Calculated properties

crystal	space group	system	lab value	functional	remark	result
orthorhombic LaSe2	Pma2	-	LaSe2 (P21/c): band gap 1.06 eV (film, optical transmission)	HSE06	-	theoretical largest eigenvalue gap in the neighborhood of the Fermi level 0.627 eV; theoretical HOMO-LUMO energy gap ΔE_HL 0.627 eV
orthorhombic Ba6Hf3ZrO14	Amm2	-	-	MACE-MPA-0 (machine-learned potential)	-	volume per atom 16.3 Å³/atom
monoclinic PtAg3	C2/m	(010) facet, 8.5 Å thick layer	-	BEEF-vdW	doubtful: it includes the strain energy of another functional's geometry	surface energy σ 1.02 J m⁻²
GaSb-I	-	Ta_Ga, 12.5% Ta doping	-	r2SCAN	-	total spin magnetic moment of the cell 1.969 Bohr magnetons; maximum site-projected spin moment 1.218 Bohr magnetons
tetragonal La2YNi2B2N3	I4/mmm	(100) facet, 5.5 Å thick layer	-	PBEsol	doubtful	density of states within about 0.2 eV of the Fermi energy 0.474 states/eV per atom
Fe4PdNi7	P-1	neutral Pd-on-Fe antisite (next to 3 Fe, 8 Ni and 1 Pd), 24-atom cell, from the pure elements	-	OFR2	doubtful: it includes the strain energy of another functional's geometry	defect formation enthalpy ΔH_f -0.04 eV
HfWSi	Pnma	Ge substituting for Si, 1 in 8	-	HSE06	-	density of states within about 0.4 eV of the Fermi energy 0.306 states/eV per atom
trigonal ordered Hf0.2Ti0.8S2	P-3m1	V_Ti× (site 1 of 2), supercell size: 45 atoms	-	rev-vdW-DF2	-	theoretical HOMO-LUMO energy gap ΔE_HL 0.092 eV